Calculated properties

Compound & Space group & experimental value & Method & Result \\
\hline
In7FeCu16O32 & C2, monoclinic & - & r²SCAN+U & computed electronic band gap 0.7 eV \\
(011)-oriented Mo15TaY16O48 surface & P-1, triclinic & - & r²SCAN+U & surface formation energy 1.4 J/m^2 \\
Zn3MoN4 & Pmn21 & volume = 12.33 Å³/atom (295 K, diffraction) & r2SCAN meta-GGA & volume per atom 12 Å^3/atom \\
HgAg2Se2 & C2/m, monoclinic & - & r²SCAN+rVV10 & shear modulus of elasticity 11 GPa; tensile modulus 30 GPa \\
Fe2Bi5O12 & C2/m, monoclinic & - & r²SCAN+rVV10 & total magnetic moment per atom 0.0 μB/atom \\
Nb4CrS8 & P63/mmc, hexagonal & - & r2SCAN meta-GGA & total magnetic moment per atom 0.0 μB/atom \\
CaGe2O5 & P-1, triclinic & - & r²SCAN+rVV10 & shear modulus of elasticity 71 GPa; tensile modulus 182 GPa \\
CdHg2Te2S & Cmc21, orthorhombic & - & the study of doping limits (r²SCAN+rVV10, against HSE06's band edges) & n-type doping limit below the CBM -0.51 eV; p-type Fermi-level pinning energy above the valence-band maximum -0.07 eV \\